Calculated properties

- BaCd2Sb2 (P-3m1): GGA-PBEsol formation energy -0.54 eV per atom
- Ti2NbCN2 (I4/mmm): vdW-DF-C09 (remark: doubtful: it includes the strain energy of another functional's geometry) formation energy -1.68 eV per atom
- TaRuRhTi (P4mm): PET-OMat-S (machine-learned potential) formation energy -0.56 eV per atom
- WNbC2 (Pmm2): r²SCAN formation energy -0.21 eV per atom
- CsSn (Cmcm): optB88-vdW formation energy -0.29 eV per atom
- Co2P (Fm-3m): r²SCAN formation energy -0.48 eV per atom; vs expt.: Co2P (Pnma): formation enthalpy -45 kcal/mol (298 K)
- GaScAl2N4 (R-3m): GGA-PBEsol formation energy -1.20 eV per atom
- Tl3TaO4 (I-43m): GGA-PBEsol formation energy -1.54 eV per atom
- LiHgAs (F-43m): PBEsol+D3 formation energy -0.39 eV per atom
- HfMoC (P3m1): r²SCAN formation energy -0.51 eV per atom
- TiTaSi2 (P4/mmm): LAK (remark: doubtful: it includes the strain energy of another functional's geometry) formation energy -0.20 eV per atom
- hawleyite (CdS): PET-OMat-S (machine-learned potential) formation energy -0.65 eV per atom; vs expt.: formation enthalpy -147.6 kJ/mol (powder, 298 K, oxide melt drop solution calorimetry)
- YSc2InN4 (Cmmm): GGA-PBEsol formation energy -1.41 eV per atom
- BaPd2P2 (I4/mmm): PET-OMAD-S (machine-learned potential) formation energy -0.80 eV per atom
- InAl2As2Sb (I-4m2): GGA-PBE formation energy -0.28 eV per atom
- HfW3Al2C2 (P3m1): r²SCAN formation energy -0.22 eV per atom
- AuCu2In (P3m1): r²SCAN formation energy 0.14 eV per atom
- L10 AuCu: GGA-PBEsol formation energy -0.06 eV per atom; vs expt.: formation enthalpy -18 kJ/mol, or -0.0932 eV per atom (at 320 K, by liquid tin solution calorimetry)
- HfZrAlN3 (I4mm): GGA-PBE (remark: doubtful: it includes the strain energy of another functional's geometry) formation energy -1.59 eV per atom
- ZrNbSi (P3m1): r²SCAN formation energy -0.21 eV per atom
- WCu (P4/nmm): LAK (remark: doubtful: it includes the strain energy of another functional's geometry) formation energy 0.43 eV per atom
- ScInN2 (P4/nmm), (2,2) superlattice: PET-OMat-S (machine-learned potential) formation energy -0.82 eV per atom
- LiF (Fm-3m): GGA-PBEsol formation energy -2.97 eV per atom; vs expt.: formation enthalpy -612.1 kJ/mol (cubic, 298 K)
- ZnGeN2 (R3m): PET-OMAD-S (machine-learned potential) formation energy -0.16 eV per atom